Compound; Symmetry; Case; Method; Remark; Result; measured
K2TeO4; I4/mmm; -; HSE06 hybrid DFT; -; "a-axis length 3.949 Å; lattice parameter c 13.41 Å; volumetric mass density 4.285 g/cc; average nearest-neighbour interatomic distance 2.140 Å"; -
GeBi2Te4; R-3m; -; HSE06 hybrid DFT; doubtful: it includes the strain energy of another functional's geometry; ΔH_f -0.19 eV atom⁻¹; formation enthalpy = -149.8 kJ/mol (powder, 298 K, EMF of concentration cells)
LiTiZnGa; Pmmm; -; HSE06 hybrid DFT; -; min. optical phonon freq. at Γ (imag. as negative) 72.49 1/cm; -
Cs2LiAlCl6; Fm-3m; +2.25% biaxial strain parallel to (111), zero out-of-plane strain; PET-OMAD-S+D3(BJ) (machine-learned potential); -; "E_strain 5.050 meV/atom; avg. in-plane stress (+ = tension) 1.424 GPa"; -